Q: What does MACE-MPA-0+D3(BJ) (machine-learned potential) give for rhombohedral Hf5SiN8 (space group R-3m, no. 166) (remark: without LO-TO splitting)?
A: The highest phonon wavenumber at q = 0 (without LO–TO splitting) is 746 cm⁻¹.

Q: What does r2SCAN meta-GGA give for orthorhombic PbMg (space group Pmma, no. 51) (+3% biaxial strain in the (001) plane) (remark: without LO-TO splitting)?
A: The highest phonon wavenumber at q = 0 (without LO–TO splitting) is 181 cm⁻¹.

Task: estimate the SevenNet-l3i5+D3(BJ) (machine-learned potential) result for rhombohedral HfZn2SiO6 (space group R3, no. 146) (remark: without LO-TO splitting).
Answer: highest phonon wavenumber at q = 0 (without LO–TO splitting) 772 cm⁻¹

Q: What does SevenNet-l3i5 (machine-learned potential) give for trigonal Al2Ta3Ti3C4 (space group P3m1, no. 156) (remark: without LO-TO splitting)?
A: The highest phonon wavenumber at q = 0 (without LO–TO splitting) is 645 cm⁻¹.

Q: What does GGA-PBE give for hexagonal ordered InGa0.5Al0.5S3 (space group P-6m2, no. 187) (remark: without LO-TO splitting)?
A: The highest phonon wavenumber at q = 0 (without LO–TO splitting) is 419 cm⁻¹.

Task: estimate the GGA-PBE result for hexagonal ordered Ba0.5Sr0.5ZrSe3 (space group P-6m2, no. 187) (remark: without LO-TO splitting).
Answer: highest phonon wavenumber at q = 0 (without LO–TO splitting) 285 cm⁻¹

Task: estimate the MACE-MPA-0 (machine-learned potential) result for tetragonal Cu2SiO4 (space group I41/amd, no. 141) (remark: doubtful: it relaxed to a cell whose proportions differ from the given one's by over 8%; without LO-TO splitting).
Answer: highest phonon wavenumber at q = 0 (without LO–TO splitting) 798 cm⁻¹

Q: What does GGA-PBE give for monoclinic ordered In0.5Ga0.5S0.5Te0.5 (space group Pm, no. 6) (remark: without LO-TO splitting)?
A: The highest phonon wavenumber at q = 0 (without LO–TO splitting) is 326 cm⁻¹.

Task: estimate the GGA-PBEsol result for orthorhombic PbNa2O2 (space group P212121, no. 19) (remark: without LO-TO splitting).
Answer: highest phonon wavenumber at q = 0 (without LO–TO splitting) 529 cm⁻¹

Q: What does GGA-PBE give for orthorhombic AlGa2Sb3 (space group Imm2, no. 44) (at 4.5 GPa) (remark: without LO-TO splitting)?
A: The highest phonon wavenumber at q = 0 (without LO–TO splitting) is 333 cm⁻¹.

Task: estimate the SevenNet-0 (machine-learned potential) result for monoclinic CuCo4 (space group Cm, no. 8) (remark: without LO-TO splitting).
Answer: highest phonon wavenumber at q = 0 (without LO–TO splitting) 254 cm⁻¹

Task: estimate the SevenNet-0 (machine-learned potential) result for tetragonal Ru2SrAs2 (space group I4/mmm, no. 139) (-1% uniaxial strain along [100]) (remark: without LO-TO splitting).
Answer: highest phonon wavenumber at q = 0 (without LO–TO splitting) 219 cm⁻¹

Task: estimate the PET-MAD-S 1.6 (machine-learned potential) result for monoclinic ordered Ta0.5Nb0.5P (space group Cm, no. 8) (remark: without LO-TO splitting).
Answer: highest phonon wavenumber at q = 0 (without LO–TO splitting) 456 cm⁻¹

Task: estimate the GGA-PBEsol result for Cd2SSe (space group R3m) (remark: without LO-TO splitting).
Answer: highest phonon wavenumber at q = 0 (without LO–TO splitting) 264 cm⁻¹

Q: What does PET-MAD-S 1.6 (machine-learned potential) give for trigonal InScYN3 (space group P3m1, no. 156) (remark: without LO-TO splitting)?
A: The highest phonon wavenumber at q = 0 (without LO–TO splitting) is 612 cm⁻¹.

Q: What does MACE-MPA-0+D3(BJ) (machine-learned potential) give for CaSO4 (space group F-43m) (-0.5% uniaxial strain along [001]) (remark: without LO-TO splitting)?
A: The highest phonon wavenumber at q = 0 (without LO–TO splitting) is 1063 cm⁻¹.
Experimentally, unstrained CaSO4 (Cmcm) has a highest zone-centre phonon of 1160 cm⁻¹ (Raman).

Q: What does EAM (force field) give for cubic AlCu2Mo (space group F-43m, no. 216) (remark: without LO-TO splitting)?
A: The highest phonon wavenumber at q = 0 (without LO–TO splitting) is 252 cm⁻¹.

Q: What does Tersoff (force field) give for monoclinic Si (space group C2/m, no. 12) (remark: without LO-TO splitting)?
A: The highest phonon wavenumber at q = 0 (without LO–TO splitting) is 616 cm⁻¹.
In the lab, Si (Fd-3m) shows a highest zone-centre phonon of 520 cm⁻¹ (Raman scattering).

Task: estimate the PET-OMat-S (machine-learned potential) result for trigonal ordered In0.5Al0.5N (space group P3m1, no. 156) (+2% biaxial strain in the (0001) plane) (remark: without LO-TO splitting).
Answer: highest phonon wavenumber at q = 0 (without LO–TO splitting) 678 cm⁻¹

Task: estimate the GGA-PBEsol result for AlB2-type TaB2 (space group P6/mmm) (remark: without LO-TO splitting).
Answer: highest phonon wavenumber at q = 0 (without LO–TO splitting) 814 cm⁻¹

Task: estimate the DFT-LDA result for cubic perovskite SnCsF3 (remark: without LO-TO splitting).
Answer: highest phonon wavenumber at q = 0 (without LO–TO splitting) 126 cm⁻¹

Q: What does rigid-ion Morse (force field) give for cubic TiSnBa2O6 (space group Fm-3m, no. 225) (+2% biaxial strain in the (001) plane) (remark: without LO-TO splitting)?
A: The highest phonon wavenumber at q = 0 (without LO–TO splitting) is 779 cm⁻¹.

Task: estimate the PET-OMat-S (machine-learned potential) result for monoclinic Al5Cu4Ni (space group C2/m, no. 12) (remark: without LO-TO splitting).
Answer: highest phonon wavenumber at q = 0 (without LO–TO splitting) 377 cm⁻¹

Task: estimate the MACE-MPA-0 (machine-learned potential) result for orthorhombic Sn2Ag3Au3 (space group Pmm2, no. 25) (remark: without LO-TO splitting).
Answer: highest phonon wavenumber at q = 0 (without LO–TO splitting) 128 cm⁻¹

Q: What does SevenNet-l3i5 (machine-learned potential) give for orthorhombic Hf2AlCsS5O (space group Amm2, no. 38) (remark: without LO-TO splitting)?
A: The highest phonon wavenumber at q = 0 (without LO–TO splitting) is 577 cm⁻¹.

Task: estimate the SevenNet-0 (machine-learned potential) result for orthorhombic WHfO5 (space group Pmc21, no. 26) (remark: without LO-TO splitting).
Answer: highest phonon wavenumber at q = 0 (without LO–TO splitting) 946 cm⁻¹

Q: What does MACE-MPA-0 (machine-learned potential) give for In2ClBr (space group P4/mmm) (remark: without LO-TO splitting)?
A: The highest phonon wavenumber at q = 0 (without LO–TO splitting) is 105 cm⁻¹.

Q: What does MACE-MPA-0 (machine-learned potential) give for Li2BiPO6 (space group R3) (remark: without LO-TO splitting)?
A: The highest phonon wavenumber at q = 0 (without LO–TO splitting) is 657 cm⁻¹.

Task: estimate the PBE+D3(BJ) result for trigonal ordered AlSe0.75S0.25 (space group P3m1, no. 156) (on the lattice of Ga4Se3S) (remark: without LO-TO splitting).
Answer: highest phonon wavenumber at q = 0 (without LO–TO splitting) 467 cm⁻¹

Task: estimate the GGA-PBEsol result for a two-dimensional structure of ordered In0.5Ga0.5Se (+1.5% biaxial strain in its plane) (remark: without LO-TO splitting).
Answer: highest phonon wavenumber at q = 0 (without LO–TO splitting) 266 cm⁻¹

Q: What does MACE-MPA-0+D3(BJ) (machine-learned potential) give for a sheet of Sn2CO2 (+1.5% biaxial strain in its plane) (remark: without LO-TO splitting)?
A: The highest phonon wavenumber at q = 0 (without LO–TO splitting) is 525 cm⁻¹.

Task: estimate the PET-MAD-S 1.6+D3(BJ) (machine-learned potential) result for 1T-HfSe2 (space group P-3m1) (remark: without LO-TO splitting).
Answer: highest phonon wavenumber at q = 0 (without LO–TO splitting) 229 cm⁻¹